Calculated properties

Crystal  Symmetry  System  Functional  Remark  Result  experiment
SnHfSi₂O₈  I4̄m2  -  PBE  -  hole mass (harmonic mean over directions) 2.428 m_e  -
HfSiC₂  P6₃mc  -  SCAN  doubtful: it includes the strain energy of another functional's geometry  formation energy -0.16 eV/atom  -
Co₂MgRb₃F₉  P4/mmm  -  r²SCAN  -  net magnetic moment 0.00 μB/atom  -
Ti₄Zr₃N₇  R3m  +1.5% uniaxial strain along [0001]  PBE  -  mean transverse strain -0.422 %  -
NaLaRu2O6  P4/mmm  on the lattice of NaLaSn2O6  PBEsol  doubtful  largest spin moment on one atom 1.174 μB  -
ZnBe₃O₃S  Pm  -  AM05  doubtful  bulk modulus 136 GPa  -
AgMg  Pm3̄m  -  LDA  -  volume 16.9 Å³/atom  volume = 16.85 Å³/atom (diffraction)
potassium tetrafluorogallate (KGaF₄)  I4̄m2  -  revPBE  -  volume 18.7 Å³/atom  KGaF4 (Pnma): volume = 14.56 Å³/atom (diffraction)